Q: What does HSE06 give for rutile titanium dioxide (P4₂/mnm)?
A: The calculated band gap is 3.32 eV.
As measured, it has a band gap of 3.05 eV (rutile).

Q: What does r2SCAN give for Mn₂SeTe (P2/m)?
A: The lattice constant a is 3.993 Å, the lattice constant b is 3.993 Å, the lattice constant c is 5.635 Å, the density is 5.849 g/cm³, the mean distance to the nearest neighbour is 2.817 Å and the β of the conventional cell is 90.03 °.

Task: estimate the r2SCAN result for NaCa₂Sb₃O₁₀ (P4/mmm).
Answer: formation energy -1.93 eV/atom

Task: estimate the LDA result for InAlPAs (R3m).
Answer: volume 23.6 Å³/atom

Task: estimate the HSE06@PBE result for Ge₂Ga₂O₅ (P3̄m1) (at 1 GPa).
Answer: calculated smallest direct gap 1.851 eV

Q: What does PBEsol give for HfNbC₂ (R3̄m)?
A: The formation energy is -0.86 eV/atom.

Q: What does PBE give for Cs2LiInCl6 (Fm-3m)?
A: The volume is 28.9 Å³/atom.
When Cs2LiInCl6 (R-3m) is measured, the volume is 28.02 Å³/atom (diffraction).

Q: What does MS2 give for In₂AlAs₃ (Pm) (+2.4% [100] uniaxial strain, lateral dimensions fixed)?
A: The calculated smallest direct gap is 0.491 eV.

Q: What does SevenNet-0 (machine-learned potential) give for LiSAF (P3̄1c)?
A: The formation energy is -3.56 eV/atom.

Task: estimate the PBE result for PdZrP₂ (P4/nmm).
Answer: density of states within about 0.2 eV of the Fermi level 0.531 states/eV per atom

Q: What does LDA give for GeSn₆C (Pm)?
A: The bulk modulus is 55 GPa.

Q: What does rVV10 give for orthorhombic iron selenide (Cmme) (+0.75% isotropic strain within the (001) plane)?
A: The magnetic moment is 0.00 μB/atom.